First-principles data

EAM (force field) predicts that AgCu<sub>2</sub>Al<sub>3</sub> (Fmm2) ((001) biaxial strain, ε = -0.8%) has an average volume per atom of 15.7 Å³ per atom. HSE06 hybrid DFT predicts that PbCdSeTe (R3m) (at 6 GPa) has a computed E<sub>g</sub> (direct) of 1.315 eV. PET-MAD-S 1.6 (machine-learned potential) predicts that Li<sub>2</sub>BiNbO<sub>6</sub> (R-3) ((0001) biaxial strain, ε = +0.5%) has an average volume per atom of 11.2 Å³ per atom. r2SCAN meta-GGA gives AuSbO<sub>2</sub> (R-3m) (remark: doubtful: it includes the strain energy of another functional's geometry) a formation energy from the elements of -0.56 eV/atom. TPSS gives PdO (Fm-3m) (remark: doubtful: it includes the strain energy of another functional's geometry) a total-energy difference E − E_P42/mmc of 422.9 meV atom⁻¹. r2SCAN+D3(BJ) gives AlB<sub>7</sub>N<sub>8</sub> (P-6m2) (at p = 2 GPa) a (V − V<sub>0</sub>)/V<sub>0</sub> of -5.021 %. GLLB-SC predicts that CdZn<sub>2</sub>Se<sub>3</sub> (P3m1) (+1.5% [11-20] uniaxial strain) has a computed E<sub>g</sub> (direct) of 1.606 eV. BLYP predicts that full-Heusler VMn<sub>2</sub>Si has an average volume per atom of 11.8 Å³ per atom. rev-vdW-DF2 gives WCrS<sub>2</sub>Se<sub>2</sub> (P3m1) an average volume per atom of 18.4 Å³ per atom. GGA-PBE gives a 2D form of Sb<sub>3</sub>In<sub>2</sub>GaSe<sub>6</sub>Te<sub>3</sub> (remark: doubtful) an ionization potential (IP) of 4.52 eV. rVV10 predicts that hexagonal graphite (carbon) (+1.12% shear, axes [1-100] and [11-20]) has a lowest ω<sub>opt</sub>(Γ) (< 0 if imaginary) of 40.54 1/cm. r2SCAN meta-GGA gives SrZn<sub>2</sub>Sb<sub>2</sub> (P-3m1) an average volume per atom of 27.3 Å³ per atom. As measured, it has a volume of 27.06 Å³/atom (diffraction). PET-MAD-S 1.6 (machine-learned potential) predicts that YGa<sub>2</sub>N<sub>3</sub> (Cm) has a lowest ω<sub>opt</sub>(Γ) (< 0 if imaginary) of 89.57 1/cm. PET-MAD-S 1.6 (machine-learned potential) predicts that AgCuCl<sub>2</sub> (R-3m) (remark: without LO-TO splitting) has a highest Γ-point phonon frequency of 223 1/cm. GGA-PBE gives GaBP<sub>2</sub> (R3m) a formation energy from the elements of -0.15 eV/atom. GGA-PBEsol predicts that GaAlS3 (Pmn21) (remark: without LO-TO splitting) has a highest Γ-point phonon frequency of 562 1/cm.